First-principles data

OsW2B2 (Pnnm) by r²SCAN => formation energy per atom -0.3 eV per atom
Ag2CeNa2S4 (C2/m) by r²SCAN => average Bader charge of Na 0.87 e, average Bader charge of Ag 0.31 e, average Bader charge of Ce 1.92 e, average Bader charge of S -1.07 e
USr2K2O6 (C2/m) by r²SCAN => formation energy per atom -2.9 eV per atom
Zn3NF3 (Pm-3m) by r²SCAN => Pugh's ratio B/G 2.39, speed of sound (longitudinal) 6.21 km s⁻¹, shear wave velocity 3.22 km s⁻¹, average speed of sound 3.60 km s⁻¹, T_D 484 K, lower limit of lattice thermal conductivity 1.4 W/m-K
Cu8Pd3Y (P3m1) by r²SCAN => average volume per atom 14 Å³ per atom
Ca2Ir3PdGe4 (P-4m2) by r²SCAN (remark: metallic, and in good metals electrons carry most of the heat) => Pugh's ratio B/G 4.46, speed of sound (longitudinal) 4.27 km s⁻¹, shear wave velocity 1.77 km s⁻¹, average speed of sound 2.01 km s⁻¹, T_D 227 K, lower limit of lattice thermal conductivity 0.63 W/m-K
UOI3 (C2/m) by r2SCAN+rVV10 => formation energy per atom -1.7 eV per atom
Mn3B4 (Immm) by r²SCAN => average volume per atom 8 Å³ per atom [measured: volume 8.24 Å³/atom (diffraction)]
RhPt5Zn4 (P4/mmm) by r²SCAN => ħω_p 6.08 eV, v_F,rms 7.55 ×10⁵ m/s, ρλ 11.2 ×10⁻¹⁶ Ω m², minimum plasma energy ħω_p 5.16 eV, Drude plasma energy (maximum over directions) 6.49 eV, ρλ along the most favorable axis 9.44 ×10⁻¹⁶ Ω m²
RuReTa3 (P4/mmm) by r²SCAN => resistivity–mean free path product along the worst axis 40.4 ×10⁻¹⁶ Ω m², current spin polarisation P 6 %
AlZnPtNi (F-43m) by r²SCAN => Ni 3d contribution to N(E_F) in states per eV per Ni atom 0.71, Pt 5d contribution to N(E_F) in states per eV per Pt atom 0.30, Zn 3d contribution to N(E_F) in states per eV per Zn atom 0.010, Al 3p contribution to N(E_F) in states per eV per Al atom 0.37
CsXeF7 (P213) by r²SCAN => unsigned quadrupole coupling constant (QCC) of Xe 8.94 MHz, highest-frequency Xe NQR line 4.47 MHz
Au3AgPd4 (P2/m) by r²SCAN => formation energy per atom -0.1 eV per atom
Y4HfIr5 (P4/mmm) by r²SCAN => shear modulus 53.9 GPa, E 145 GPa, Poisson's ratio σ 0.34, crystallographic density D_x 12.8 g/cc, K 151 GPa, A_U 0.08
Y2Fe4RhB4 (Fmmm) by r²SCAN => resistivity–mean free path product along the worst axis 38.5 ×10⁻¹⁶ Ω m², current spin polarisation P 5 %
CuY4Ge8 (Pmm2) by r²SCAN => compression modulus 83 GPa